DFT results

(H3O)PbI3 (P63)
functional: HSE06 hybrid DFT
calculated Eg (direct): 4.04 eV

CaPa2N4 (Cmcm, no. 63)
functional: HSE06 hybrid DFT
calculated Eg (direct): 1.91 eV
calculated band gap with SOC: 1.72 eV

ZrO2 (Pbcm, no. 57)
functional: HSE06 hybrid DFT
calculated Eg (direct): 5.51 eV
experiment: ZrO2 (monoclinic, P21/c): smallest direct gap = 5.3 eV (electron energy loss spectroscopy)

ScOF (I4/mmm, no. 139)
functional: HSE06 hybrid DFT
calculated Eg (direct): 5.31 eV
calculated density: 3.13 g/cm^3

KMg2Zn2P3 (R-3m)
functional: DFT (PBEsol)
calculated Eg (direct): 1.24 eV

Nb2O3BrCl3 (Pna21)
functional: HSE06 hybrid DFT
calculated Eg (direct): 3.30 eV

CaLu2Se4 (P2/m, no. 10)
functional: HSE06 hybrid DFT
calculated Eg (direct): 1.92 eV

Y2WO6 (P212121, no. 19)
functional: r2SCAN meta-GGA
calculated Eg (direct): 3.92 eV

NaLiZnCl4 (Pc)
functional: r2SCAN+rVV10
calculated Eg (direct): 5.27 eV

CaBeC (P63/mmc, no. 194)
functional: HSE06 hybrid DFT
calculated Eg (direct): 0.69 eV

Bi2O3 (Iba2)
functional: r2SCAN+rVV10
calculated Eg (direct): 2.67 eV
experiment: Bi2O3 (β, tetragonal, P-421c): band gap = 2.58 eV

cotunnite-type CaCl2
functional: HSE06 hybrid DFT
calculated Eg (direct): 6.58 eV
experiment: CaCl2 (Pnnm): band gap = 10.5 eV (single crystal, XPS and quantum yield)

Li2AgSb (F-43m)
functional: HSE06 hybrid DFT
calculated Eg (direct): 0.84 eV

Y3Sb5O12 (I-43m, no. 217)
functional: HSE06 hybrid DFT
calculated Eg (direct): 4.21 eV

BaPbGa4O8 (Imm2, no. 44)
functional: HSE06 hybrid DFT
calculated Eg (direct): 4.95 eV
calculated density: 5.96 g/cm^3
energy relative to competing phases: 14 meV per atom

Ba2FeIO6 (Fm-3m)
functional: HSE06 hybrid DFT
calculated Eg (direct): 1.92 eV

TlSnF3 (P4/nmm, no. 129)
functional: HSE06 hybrid DFT
calculated Eg (direct): 4.10 eV
calculated band gap with SOC: 3.88 eV

NaSnI3 (Imm2, no. 44)
functional: HSE06 hybrid DFT
calculated Eg (direct): 2.17 eV

kyawthuite (BiSbO4)
functional: HSE06 hybrid DFT
calculated Eg (direct): 4.39 eV
calculated density: 8.26 g/cm^3
energy relative to competing phases: -68 meV per atom

Zn4Al4Mo3O16 (P63mc, no. 186)
functional: HSE06 hybrid DFT
calculated Eg (direct): 3.08 eV

CaMg2Bi2 (P63/mmc, no. 194)
functional: HSE06 hybrid DFT
calculated Eg (direct): 0.80 eV

α-AgVO3 (C2/c, no. 15)
functional: HSE06 hybrid DFT
calculated Eg (direct): 3.36 eV

HgSeO2F (P21/c, no. 14)
functional: HSE06 hybrid DFT
calculated Eg (direct): 4.18 eV

Sr2CdMoO6 (C2/m, no. 12)
functional: HSE06 hybrid DFT
calculated Eg (direct): 3.79 eV

SbAs3S6 (Pc, no. 7)
functional: HSE06 hybrid DFT
calculated Eg (direct): 2.72 eV

CaVO2N (P4mm, no. 99)
functional: r2SCAN meta-GGA
calculated Eg (direct): 1.73 eV

RbB2F7 (P1, no. 1)
functional: HSE06 hybrid DFT
calculated Eg (direct): 10.43 eV

trigonal KLiSO4
functional: r2SCAN meta-GGA
calculated Eg (direct): 6.11 eV

RbK2PdF5 (Pnma)
functional: HSE06 hybrid DFT
calculated Eg (direct): 3.82 eV

KNaAl2Te4 (I422, no. 97)
functional: HSE06 hybrid DFT
calculated Eg (direct): 2.29 eV

KGeCl3 (P21/m, no. 11)
functional: HSE06 hybrid DFT
calculated Eg (direct): 4.51 eV

PbGa2SiS6 (P1)
functional: HSE06 hybrid DFT
calculated Eg (direct): 3.74 eV